Task: estimate the rSCAN result for GaAs(0001) surface (space group R3̄m, #166) (13.3 Å film).
Answer: work function 4.20 eV
In the lab, GaAs (sphalerite, F-43m) shows a work function of 4.6 eV.

Q: What does SCAN give for TiO₂-II(010) surface (space group Pbcn, #60) (8.4 Å film) (remark: doubtful: it includes the strain energy of another functional's geometry)?
A: The surface energy is 1.18 J/m2.
As measured, TiO2 (rutile, P42/mnm) has a mean surface energy of 2.2 J/m² (calorimetry).

Task: estimate the PBEsol result for fcc Au(111) surface (9.4 Å film).
Answer: mean distance to the nearest neighbour 2.891 Å, distance between the film's outermost nuclei 7.096 Å and shortest distance between two atoms 2.880 Å

Q: What does HSE06 give for a film with its surfaces parallel to the (0001) planes of Bi (about 8 Å thick, with In for the outermost Bi) (remark: doubtful: this k-mesh is coarse for a metal)?
A: The work function is 3.97 eV.

Task: estimate the PBE result for SrCsICl₂ (space group P4mm, #99) (remark: doubtful).
Answer: hole mass (harmonic mean over directions) 2.047 m_e

Task: estimate the PBEsol result for MnHf₂ (space group Fd3̄m, #227).
Answer: density of states within about 0.4 eV of the Fermi level 0.905 states/eV per atom

Q: What does PBEsol give for the neutral Ca self-interstitial in antifluorite Ca₂Ge (48-atom cell) (remark: doubtful: the moment doesn't fit the electron count, so bands are partly filled on this k-mesh)?
A: The net spin moment of the cell is 1.25 μB and the largest spin moment on one atom is 0.017 μB.

Q: What does PBEsol give for a film with its surfaces parallel to the (112̄0) planes of BAlN₂ (about 9 Å thick (on the ordered crystal's own axes), with Sc for the outermost Al)?
A: The mean distance to the nearest neighbour is 1.614 Å, the height between the outermost atoms is 7.873 Å and the distance from a replaced site to the nearest atom of the rest of the film is 1.984 Å.

Task: estimate the PBEsol result for rhombohedral AlLaO₃ (space group R3̄c, #167).
Answer: mean electronic relative permittivity 4.756, long-wavelength refractive index (mean over directions) 2.181 and birefringence (extraordinary less ordinary index) -0.019
Experiment gives it an electronic permittivity of 4.51 (perovskite, single crystal, FTIR reflectivity with factorized TO-LO fit) and a refractive index of 2 (at 1240 nm, spectroscopic ellipsometry).

Task: estimate the PBEsol result for Cu₂AgNi(010) surface (space group P2₁/m, #11) (6.6 Å film).
Answer: surface energy 1.61 J/m2

Q: What does rev-vdW-DF2 give for δ1-MoN(112̄0) surface (10.0 Å film)?
A: The work function is 4.36 eV.
Measurements on MoN (phase not stated) find a work function of 5.33 eV (capacitor top electrode material).

Task: estimate the revPBE+D3 result for SiC (space group Imm2, #44).
Answer: computed widest gap near the Fermi level 0.470 eV and computed gap between filled and empty levels 0.470 eV
In the lab, SiC (4H, P63mc) shows a band gap of 3.26 eV (300 K).

Task: estimate the GFN1-xTB (tight binding) result for Ge7Si (space group Amm2).
Answer: computed gap between filled and empty levels 0.079 eV

Task: estimate the PBE result for the (110) surface of Cu3Zn (space group Pmmm) (6.3 Å film).
Answer: work function 4.65 eV

Task: estimate the LDA result for IrWO₄(010) surface (space group Cmmm, #65) (13.3 Å film).
Answer: computed band gap 0.00 eV

Q: What does PBEsol+D3 give for GaInP₂(112̄0) surface (space group P3m1, #156) (8.0 Å film)?
A: The electron affinity is 3.79 eV.

Task: estimate the RPBE result for the (010) surface of TaW (space group Cmmm) (9.2 Å film).
Answer: density of states within about 0.2 eV of the Fermi level 0.822 states/eV per atom

Q: What does PBE give for a film with its surfaces parallel to the (0001) planes of AuMg₃ (about 8 Å thick, with Al for the outermost Mg)?
A: The mean distance to the nearest neighbour is 2.737 Å, the height between the outermost atoms is 6.514 Å and the distance from a replaced site to the nearest atom of the rest of the film is 2.752 Å.

Task: estimate the PBEsol result for a Ru-for-Co substitution in skutterudite CoP₃ (1 in 8) (remark: doubtful).
Answer: density of states within about 0.4 eV of the Fermi level 0.100 states/eV per atom

Task: estimate the MACE-MPA-0 (machine-learned potential) result for Mo₂WSi₆(001) surface (space group Immm, #71) (19.2 Å film).
Answer: surface energy 2.64 J/m2

Task: estimate the HSE06 result for wurtzite AlAs.
Answer: computed band gap 2.41 eV
Measurements on AlAs (F-43m) find a band gap of 2.2 eV (298 K).

Q: What does PET-MAD-S 1.6 (machine-learned potential) give for ZrBrCl (space group P4/nmm, #129)?
A: The volume is 22.9 Å³/atom.

Q: What does PBE+D3 give for a Sb-for-Se substitution (site 1 of 3) in Sn₄S₅Se₃ (space group P1, #1) (1 in 6)?
A: The computed gap between filled and empty levels is 0.000 eV.

Q: What does rVV10 give for a two-dimensional (2D) nanosheet of CrOCl (space group Pmmn, #59) (3 layers)?
A: The electron effective mass is 1.10 m_e.